antifluorite Na$_{2}$Se (#225), (110) slab, 9.7 Å film
functional: MS2
calculated E$_{g}$: 2.50 eV

cubic Ba$_{2}$ZrTiO$_{6}$ (#225)
functional: PBE0
calculated E$_{g}$: 4.62 eV
experimental value: Ba2ZrTiO6 (alloy, Pm-3m): band gap = 3.3 eV (diffuse reflectance)

orthorhombic CSi$_{2}$ (#74), (110) slab, 11.3 Å film
functional: DFT-PBE
calculated E$_{g}$: 0.00 eV

orthorhombic In$_{3}$PAsSb (#44), (100) slab, 4.4 Å film
functional: vdW-DF-cx
calculated E$_{g}$: 1.02 eV

monoclinic YScGaAl$_{3}$N$_{6}$ (#5)
functional: HSEsol
calculated E$_{g}$: 2.88 eV

orthorhombic Ta$_{2}$O$_{5}$ (#65), (010) slab, 19.7 Å film
functional: revPBE
calculated E$_{g}$: 0.87 eV
experimental value: bulk Ta2O5 (Amm2): band gap = 4.0 eV (powder, diffuse reflectance)

orthorhombic NiCu$_{2}$ (#71), (100) slab, 3.7 Å film
functional: DFT-r2SCAN
calculated E$_{g}$: 0.00 eV

tetragonal Al$_{2}$SbAs (#115)
functional: DFT (LDA)
calculated E$_{g}$: 0.62 eV

rhombohedral AlSb (#166), nanosheet, 3 layers
functional: DFT (LDA)
calculated E$_{g}$: 0.00 eV
experimental value: bulk AlSb (phase not stated): band gap = 1.6 eV (indirect, conduction minimum at X)

trigonal WMo$_{2}$ (#164), (10$\bar{1}$0) slab, 3.8 Å film
functional: DFT-r2SCAN
calculated E$_{g}$: 0.00 eV

ε-InSe
functional: HSE06@PBE
calculated E$_{g}$: 0.87 eV
experimental value: band gap = 1.31 eV (4 K, near-band-edge photoluminescence peak)

hexagonal HfZrN$_{2}$ (#187), (11$\bar{2}$0) slab, 6.3 Å film
functional: WC
calculated E$_{g}$: 0.00 eV

Sc3BiO6 (R3)
functional: DFT-PBEsol
calculated E$_{g}$: 3.01 eV

Ga2SeS (P3m1), sheet, 1 layer
functional: HSE06@PBE
calculated E$_{g}$: 3.09 eV

Sr2SeS (P4/mmm)
functional: GW (G0W0@PBE)
calculated E$_{g}$: 3.69 eV

MgGeN2 (P3m1), (11-20) surface, 9.6 Å film
functional: DFT-PBEsol
calculated E$_{g}$: 0.83 eV
experimental value: MgGeN2 (Pna21): band gap = 4.28 eV (film, optical transmittance)

dolomite-type CaB$_{2}$SnO$_{6}$
functional: HSE06@PBE
calculated E$_{g}$: 5.81 eV

rhombohedral CdHgTe$_{2}$ (#160), (11$\bar{2}$0) slab, 4.6 Å film
functional: DFT-HSE06
calculated E$_{g}$: 2.31 eV

rhombohedral YLu$_{2}$ScO$_{6}$ (#146)
functional: HSEsol
calculated E$_{g}$: 5.83 eV

B20 NiSi, (001) slab, 11.2 Å film
functional: DFT (LDA)
calculated E$_{g}$: 0.00 eV
experimental value: bulk NiSi (Pnma): band gap = 0 eV (metallic, no gap)

monoclinic InScAl$_{2}$O$_{6}$ (#14), (001) slab, 7.7 Å film
functional: PBEsol0
calculated E$_{g}$: 3.52 eV

orthorhombic IrPt (#59), (010) slab, 5.8 Å film
functional: DFT-PBE
calculated E$_{g}$: 0.00 eV

orthorhombic WMoTe$_{4}$ (#59)
functional: HSE06@PBE
calculated E$_{g}$: 1.14 eV

rhombohedral Zr$_{2}$GeSi$_{3}$N$_{8}$ (#160)
functional: DFT (LDA)
calculated E$_{g}$: 1.17 eV